Crystal; Space group; System; Method; Remark; Result; experiment
Ta2W2CN3; No. 44; +2.4% uniaxial strain along [100]; r²SCAN; -; "lattice parameter a 3.003 Å; b-axis lattice constant 11.40 Å; unit-cell edge length c 5.028 Å; ρ 15.12 g/cm3; average nearest-neighbour interatomic distance 2.192 Å; shortest C–X distance (X in the first shell) 2.179 Å"; -
wurtzite cadmium telluride; -; -; GGA-PBE; -; "C33 65.60 GPa; C44 11.58 GPa; Poisson's ratio from the Hill-averaged bulk and shear moduli 0.334; speed of sound (longitudinal, polycrystalline) 3.186 km s⁻¹; isotropic aggregate VS 1.589 km s⁻¹; ΘD (elastic) 160.1 K"; "CdTe (F-43m): Poisson's ratio 0.4; CdTe (phase not stated): Debye temperature 158 K (low-temperature limit); CdTe (zincblende, F-43m): longitudinal speed of sound 3.4 km/s (300 K), transverse speed of sound 1.7 km/s (300 K)"
ZrSn3S8; No. 166; +1.5% biaxial strain in the (0001) plane, other dimensions held; GGA-PBE; -; "average nearest-neighbour interatomic distance 2.611 Å; shortest S–X distance (X in the first shell) 2.606 Å; maximum first-shell bond length around sulfur 2.618 Å"; -
ordered Ge0.5Sn0.5O2; No. 4; -; HSE06@PBE; -; calculated bandgap energy 4.0 eV; -
PdPtSbSn; No. 156; on the lattice of PdPtSbBi; GGA-PBEsol; -; "DOS within ~0.2 eV of EF 0.457 states/eV per atom; mean carrier speed at the Fermi energy 7.112 10⁵ m/s"; -
potassium tetrafluorocuprate(II); No. 69; -; GGA-PBEsol; not the ground state; atomic volume 15 Å3/atom; K2CuF4 (I4/mmm): volume 15.64 Å³/atom (diffraction)
3R-niobium diselenide; -; -4.5% biaxial strain in the (0001) plane; GFN1-xTB (tight binding); -; calculated bandgap energy 0.0 eV; unstrained NbSe2 (P63/mmc): band gap 0 eV (a metal, no gap)
PbCdSSe; No. 160; +2% uniaxial strain along [0001]; GGA-PBEsol; -; atomic volume 24 Å3/atom; -
ZrHfO4; P21; -; GGA-PBEsol; doubtful: it includes the strain energy of another functional's geometry; formation energy per atom -3.6 eV per atom; -
Al3NPSb; No. 8; -; r²SCAN; -; atomic volume 19 Å3/atom; -
Pb2BiTaO6; No. 123; -; PW91; -; DOS within ~0.2 eV of EF 0.149 states/eV per atom; -
PZT 50/50; No. 25; +4.5% biaxial strain in the (001) plane, other dimensions held; r²SCAN; doubtful: the cells may differ in a second way, such as a distortion that only some of them made, so their differences needn't come from the stated change; effective mass of electrons 0.40 m0; -